At the r2SCAN level, Nb substituting for Si in Zn2SiO4 (I-42d) (1 in 4) (remark: doubtful: a missing or small moment may come from starting with too little spin, or none) shows a doped-site bond distance d_avg, averaged over the 4 nearest neighbours of 1.871 Å.
According to r2SCAN, ordered Ge₁.₅Si₁₅.₅Ga (Fmm2) (dopants far apart) (remark: doubtful) has an energy of the pair relative to the two isolated defects of 0.061 eV.
According to r2SCAN, Sn_{Si} (site 2 of 3) in yttrium ruthenium iridium silicide (Y₂RuIr₃Si₄) (P4̄m2) (1 out of 16) has a lattice parameter along the a axis of 4.172 Å, a unit-cell parameter c of 9.667 Å, a doped-site bond distance d_avg, averaged over the 4 nearest neighbours of 2.562 Å and a lattice volume change on a per-atom basis of 1.460 %.
According to r2SCAN, Rh substituting for Pt in Sr2PtH4 (I4/mmm) (1 in 5) (remark: doubtful: differences from other cells or methods may come from unequal k-meshes, smearings or other settings) has a maximum site-projected spin moment of 0.610 Bohr magnetons.
At the r2SCAN level, W substituting for Ti (site 1 of 2) in hexagonal BaTiO3 (P63/mmc) (1 in 6) (remark: doubtful) shows a ΔE_sub of 3.86 eV.
According to HSE06, RuO2 (C2/m) has a N(E) within ~0.4 eV of E_F of 0.255 states/eV per atom.
At the r2SCAN level, Fe_{Pd} in B2 PdAl (Pm3̄m) (1 out of 16) (remark: doubtful) shows a ΔE_sub of 1.34 eV.
At the rev-vdW-DF2 level, the (110) surface of NbRu3Ge2 (P4/mmm) (10.6 Å film) shows a workfunction of 4.65 eV.
At the PET-OMat-S (machine-learned potential) level, La4Zn3Ga (R-3m) shows a formation energy of -0.39 eV atom⁻¹.
According to HSE06, the (100) surface of AgF2 (I4/mcm) (8.3 Å film) has a calculated E_g^dir of 0.981 eV. Measurements on bulk AgF2 (alpha-AgF2, Pbca) find a band gap of 2.2 eV (ceramic, spectroscopic ellipsometry).
At the WC level, the (10-11) surface of Mg2Rh3Ge2 (R-3m) (10.9 Å film) shows a N(E) within ~0.2 eV of E_F of 0.521 states/eV per atom.
According to optPBE-vdW, W_{Ga} in Ti₂GaN MAX phase (1 out of 8) has a N(E) within ~0.4 eV of E_F of 0.484 states/eV per atom.